Crystal; Symmetry; experimental value; Theory; Calculated min. direct gap [eV]
Ge3WN6; P1; -; r2SCAN meta-GGA; 2.21
CaCrMoO4; Pmmn; -; r2SCAN+U; 2.43
Sr3CoFeO5; Cm; -; r2SCAN+U; 1.93
Be2SiO4; I-4; Be2SiO4 (R-3): band gap 8.5 eV (single crystal, 300 K, estimate from VUV reflection and luminescence excitation spectra); r2SCAN meta-GGA; 7.19